DFT results

r2SCAN gives CaZn2N2 in P-3m1 a calculated bandgap energy of 1.13 eV. Measurements on it find a band gap of 1.8 eV (trigonal P-3m1, powder, 300 K, diffuse reflectance).
r2SCAN+rVV10 gives Na2HfCl6 in P212121 a volumetric mass density of 3.16 g cm⁻³ and an energy of cohesion of 4.06 eV per atom.
r2SCAN predicts that YbPdAl in Pnma has a V/N of 19.6 Å³/atom.
r2SCAN+rVV10 predicts that HfBe2 in P63/mmc has a total magnetic moment per atom of 0.00 Bohr magnetons per atom.
r2SCAN+rVV10 predicts that PbSn2Br6 in C2/m has a total magnetic moment per atom of 0.00 Bohr magnetons per atom.
r2SCAN predicts that L12 ScAl3 in Pm-3m has a V/N of 17.0 Å³/atom.
DD-r2SCANH with spin-orbit coupling gives cubic CsCaBr3 an Eg^dir − Eg (DD-r2SCANH) of 0.18 eV.
PBEsol predicts that La3Th in Pm-3m has a calculated bandgap energy of 0.00 eV.
r2SCAN+rVV10 gives KHTeO3 in P21 a longitudinal sound velocity along the fastest direction of 4.38 km/s and a speed of the slowest acoustic mode in its slowest direction of 1.49 km/s.
HSE06 gives CaCl2 in I41/amd a calculated Eg (direct) of 7.30 eV, a volumetric mass density of 1.94 g cm⁻³ and a decomposition energy ΔEd (compound minus competing phases) of 15 meV/atom. Experimentally, CaCl2 (Pnnm) has a band gap of 10.5 eV (single crystal, XPS and quantum yield). Experimentally, CaCl2 (hydrophilite, Pnnm) has a density of 2.152 g/cm³ (given as specific gravity).
r2SCAN+rVV10 gives CuGaCl4 in P-42c a volumetric mass density of 3.23 g cm⁻³, a decomposition energy ΔEd (compound minus competing phases) of -34 meV/atom and an energy of cohesion of 3.22 eV per atom.
r2SCAN gives VB3 in P6/mmm a volumetric mass density of 4.09 g cm⁻³, a decomposition energy ΔEd (compound minus competing phases) of 167 meV/atom, an energy of cohesion of 6.22 eV per atom and a density of states at the Fermi energy of 0.32 per eV per atom.
DD-r2SCANH with spin-orbit coupling gives AgSCN in R3m an Eg^dir − Eg (DD-r2SCANH) of 0.41 eV.
r2SCAN predicts that Li2ScP2 in P-3m1 has a V/N of 17.2 Å³/atom.
HSE06 gives SrLuTcH6 in P63mc a calculated bandgap energy of 3.39 eV.
PBE force theorem, Monte Carlo gives CrSCl in I41md (transition: Curie) a TC from force-theorem Jij of 157 K.
r2SCAN+rVV10 predicts that LaAsO in P21/m has a total magnetic moment per atom of 0.00 Bohr magnetons per atom.
r2SCAN predicts that CsCl-type AuZn has an E_form of -0.22 eV per atom. In the lab, it shows a formation enthalpy of -46.1 kJ/mol (298 K).
r2SCAN+rVV10 gives CsGeSbCl6 in R3 a volumetric mass density of 2.86 g cm⁻³, a decomposition energy ΔEd (compound minus competing phases) of 47 meV/atom and an energy of cohesion of 3.05 eV per atom.
scattering in proportion to the density of states in r2SCAN predicts that KNa2Cu3Sb2 in R-3m (temperature: 300, doping: 20) has a thermopower at room temperature for electron doping of 10²⁰ cm⁻³ in the DOS scattering model of -33 uV/K and a thermoelectric power for 10²⁰ holes/cm³ at room temperature in the DOS scattering model of 75 uV/K.
r2SCAN gives PtZnGe in P42/mmc a r2SCAN logarithmically averaged phonon energy ħω_log of 6.6 meV, a r2SCAN London penetration depth λL in the clean limit of 43 nm, a ξ0 (clean limit, r2SCAN) of 148 nm, a Fermi-surface variation of the superconducting energy gap Δ calculated with r2SCAN of 46 % and an electron–phonon coupling constant times mean square phonon energy in r2SCAN of 145 meV².
r2SCAN with independent particles and HSE06's gap, at long wavelengths predicts that double perovskite Ba2MgMoO6 has a zero-frequency birefringence at the independent-particle level of 0.000 and a zero-frequency IPA refractive index n(0) of 2.20.
r2SCAN gives AgSn6As2P in R-3m a fraction of incident solar radiation absorbed by a flat surface of 20 %, a plasmonic figure of merit −ε′/ε″ at 633 nm of 1.08, a reflectivity at 633 nm of 79 %, a light transmittance τv of a layer of thickness 10 nm under daylight illumination of 14 %, a variation of reflectance R with polarisation at 633 nm of 2 points and a ⟨ε2^inter⟩ (λ = 800–2500 nm) of 68.4.
r2SCAN+rVV10 predicts that NaSc(SO4)2 in P3 has a static dielectric constant of 7.4.